Computed values

Crystal	Symmetry	Case	Method	Remark	Calculated band gap [eV]	experimental value
TlRbAu2O4	Amm2	on the lattice of CsRbAu2O4	LDA	doubtful: it relaxed to a cell whose proportions differ from the given one's by over 8%	1.06	-
Cu2ZnSnS4	I-42m	+1.5% uniaxial strain along [001], other dimensions held	PBE	-	0.00	-
Ge4STe3	Pm, No. 6	+4.5% biaxial strain in the (010) plane	GW (G0W0@PBE)	doubtful: the cells may differ in a second way, such as a distortion that only some of them made, so their differences needn't come from the stated change	0.53	-
K2S4ZnZr	F-43m, No. 216	-	HSE06@PBE	-	2.52	-
GeO4Si	F-43m, No. 216	-	B3LYP	-	6.37	-
Hf2KO6Sc	Amm2, No. 38	-	PW91	-	3.41	-
Sn3As2	Pn-3m	on the lattice of Zn3As2	LAK	-	0.00	-
MoSe4W	-	freestanding sheet, +0.8% biaxial strain in its plane	HSE06@PBE	-	1.92	-
Fe6SnZn	P2/m, No. 10	-	PBE	-	0.00	-
cubic SrTiO3	Pm-3m	on the lattice of BaTiO3	GW (G0W0@PBEsol)	-	3.19	unstrained SrTiO3 (perovskite, Pm-3m): band gap = 3.25 eV (indirect)
AlInP2	P-4m2, No. 115	-0.5% biaxial strain in the (001) plane	B3PW91	-	2.80	In0.5Al0.5P (zincblende random alloy, F-43m): smallest direct gap = 2.6 eV (film, low-temperature optical absorption)
TiSiO4	Cmmm	+1.5% uniaxial strain along [001]	GW (G0W0@PBE)	-	2.87	-
GaN2Sc	R-3m, No. 166	-	LAK	-	2.13	-
MoSSe	P-3m1, No. 164	+3.6% biaxial strain in the (0001) plane, other dimensions held	HSE06	doubtful: the step to a band edge, which was taken from another method's bands, may not hold here	0.84	MoSSe (P3m1): optical gap = 1.78 eV (film, 1 layer, 0 K, photoluminescence of the neutral exciton)
Mo2Nb2S5Se3	P3m1, No. 156	+2.4% biaxial strain in the (0001) plane, other dimensions held	r²SCAN+D3(BJ)	-	0.00	-
O6Pb2SnTi	P4mm, No. 99	-	r²SCAN	-	2.72	-